Calculated properties

Within HSE06, MgO$_2$ in Pa-3 is found to have a theoretical E$_{gap}$ of 6.3 eV. As measured, MgO2 (Pa-3) has an optical gap of 4.41 eV (nanostructure, UV-Vis absorption).
Within HSE06, SnZnRuNi in F-43m is found to have a theoretical E$_{gap}$ of 0.0 eV.
Within r²SCAN, TiNi$_2$Na$_2$S$_4$ in C2/m is found to have a theoretical E$_{gap}$ of 0.0 eV.
Y$_3$La in P-6m2 was studied in r²SCAN, where its theoretical E$_{gap}$ equals 0.0 eV.
CsGe in P-43n was studied in r²SCAN, where its theoretical E$_{gap}$ equals 1.8 eV.
Within HSE06, CsRb2PuCl8 in P2/m is found to have a theoretical E$_{gap}$ of 2.3 eV.
Within HSE06, PuPbNa$_2$F$_8$ in Pmmm is found to have a theoretical E$_{gap}$ of 2.1 eV.
Within HSE06, TiRhMnSe$_4$ in Cm is found to have a theoretical E$_{gap}$ of 0.0 eV.